Calculated properties

Task: estimate the HSE06+D3 result for chromite (FeCr2O4) (remark: D3 may have made this false).
Answer: a-axis length 8.312 Å
In experiments on it, a = 8.36 Å (spinel).

Q: What does BLYP give for eta′-Cu6Sn5?
A: The formation energy from the elements is 0.09 eV/atom.
Measurements on it find a formation enthalpy of -77.4 kJ/mol (η', 298 K).

Task: estimate the PBEsol result for Cu2O(SO4) in C2/m.
Answer: volume per atom 11.9 Å^3/atom
When it is measured, the volume is 11.94 Å³/atom (diffraction).

Task: estimate the AM05 result for siderite (FeCO3) in R-3c.
Answer: effective isotropic shear modulus μ 43.7 GPa, polycrystalline Young's modulus E 117 GPa, Poisson coefficient ν in the isotropic approximation 0.334, elastic stiffness coefficient c11 219 GPa, elastic stiffness coefficient c12 112 GPa and elastic stiffness coefficient c13 80.1 GPa
When it is measured, the shear modulus is 51 GPa (siderite, isotropic polycrystalline average), the Poisson's ratio is 0.32 (siderite), the C11 is 229 GPa (by Brillouin spectroscopy), the C12 is 112 GPa (by Brillouin spectroscopy) and the C13 is 75 GPa (by Brillouin spectroscopy). When FeCO3 (siderite, R-3c) is measured, the Young's modulus is 125 GPa (film, 298 K, average, polycrystalline corrosion scale grown on carbon steel, Vickers micro-indentation).

Q: What does OFR2 give for Os2 Si3 in Pbcn?
A: The calculated VBM–CBM gap is 0.83 eV.
When Os2 Si3 (Pbcn) is measured, the band gap is 2.3 eV (Ru2Si3 type, orthorhombic, 300 K, direct).

Task: estimate the r2SCANh result for Al1 N1 (r²SCAN-relaxed geometry).
Answer: calculated VBM–CBM gap 5.62 eV
Experimentally, Al1 N1 (P63mc) has a band gap of 6.2 eV (2H, direct).

Q: What does PBEsol give for TiOCl in Pmmn?
A: The volume per atom is 16.9 Å^3/atom.
When it is measured, the volume is 17.06 Å³/atom (diffraction).

Task: estimate the PBEsol result for defect stannite HgIn2Te4.
Answer: calculated Eg (direct) 0.40 eV
Experiment gives it a band gap of 0.9 eV (defect stannite, single crystal, 300 K, direct, E perpendicular to c, electroreflectance).

Task: estimate the revPBE+D3 result for alpha-Sm in R-3m.
Answer: compressional wave velocity vp 3.03 km s⁻¹, shear-wave speed 1.79 km s⁻¹ and Debye temperature 185 K
When Sm (R-3m) is measured, the longitudinal speed of sound is 2.875 km/s (293 K), the transverse speed of sound is 1.64 km/s and the Debye temperature is 169 K (calorimetric).

Task: estimate the HSE06+D3 result for AuBe5-type ZrNi5 in F-43m.
Answer: spin magnetic moment of Zr 0.25 μ_B and spin magnetic moment of Ni 1.00 μ_B

Q: What does revTPSS give for K2B4O7 in P-1?
A: The volume per atom is 12.2 Å^3/atom.
Experiment gives it a volume of 11.92 Å³/atom (diffraction).

Task: estimate the vdW-DF2 result for iodargyrite (AgI).
Answer: effective isotropic shear modulus μ 3.91 GPa, polycrystalline Young's modulus E 11.1 GPa, Poisson coefficient ν in the isotropic approximation 0.415, elastic stiffness coefficient c11 26.7 GPa, elastic stiffness coefficient c12 19.6 GPa and elastic stiffness coefficient c13 17.7 GPa
Experimentally, it has a shear modulus of 4.4 GPa (β), a Young's modulus of 12 GPa (β), a Poisson's ratio of 0.4 (β), a C11 of 29.3 GPa (wurtzite, 298 K), a C12 of 21.3 GPa (wurtzite, 298 K) and a C13 of 19.6 GPa (β, single crystal, 298 K, constant electric field).

Q: What does HSE06, corrected for spin-orbit coupling give for Ir1 Se2 in Pnma?
A: The formation energy from the elements is -0.48 eV/atom.

Task: estimate the r2SCANh result for F4 O1 W1 in P-1.
Answer: a-axis length 5.101 Å, lattice constant b 8.667 Å, lattice parameter c 8.691 Å, α 112.17 degrees, lattice angle β 93.43 degrees and γ 93.70 degrees

Q: What does vdW-DF-cx give for 1T-PtS2 in P-3m1?
A: The a-axis length is 3.578 Å and the lattice parameter c is 4.751 Å.
Experiment gives PtS2 (P-3m1) a = 3.54, c = 5.02 Å (CdI2 type (C6)).

Q: What does r2SCAN+rVV10 give for cotunnite-type CaH2 in Pnma?
A: The cohesive energy per atom is 2.99 eV/atom.
Experimentally, it has a cohesive energy of 2.75 eV per atom.